Computed values

| crystal | symmetry | case | measured | functional | result |
|---|---|---|---|---|---|
| urea phase IV (CH<sub>4</sub>N<sub>2</sub>O) | - | under 1 GPa pressure | - | rVV10 | lattice constant a 3.678 Å; lattice constant b 7.188 Å; lattice constant c 4.696 Å; density 1.607 g/cm³; mean distance to the nearest neighbour 1.084 Å; shortest distance from O to its first shell of neighbours 1.271 Å |
| tetragonal Sr<sub>2</sub>SnO<sub>4</sub> | P4<sub>2</sub>/ncm, tetragonal | uniaxial strain ∥ [001]: -0.5% | unstrained Sr2SnO4 (Cmce): optical gap = 4.6 eV (roughly, at an unstated temperature, by optical absorption) | HSE | computed band gap 4.63 eV |
| tetragonal Fe<sub>3</sub>ZnCd<sub>2</sub> | P4/mmm, tetragonal | - | - | GGA-PBEsol | elastic constant C44 83.68 GPa; Poisson's ratio (Hill average) 0.310; longitudinal speed of sound in a polycrystal 4.837 km/s; transverse speed of sound in a polycrystal 2.537 km/s; elastic Debye temperature 349.7 K |
| orthorhombic MgTa<sub>2</sub>O<sub>6</sub> | Cmmm, orthorhombic | - | MgTa2O6 (P42/mnm): band gap = 4.28 eV (absorption edge in optical transmission) | r²SCAN | computed smallest direct gap 3.024 eV |